* AuIn2 (space group C2/m): r2SCAN volume 23.0 Å³/atom; vs expt.: AuIn2 (Fm-3m): volume 22.91 Å³/atom (diffraction)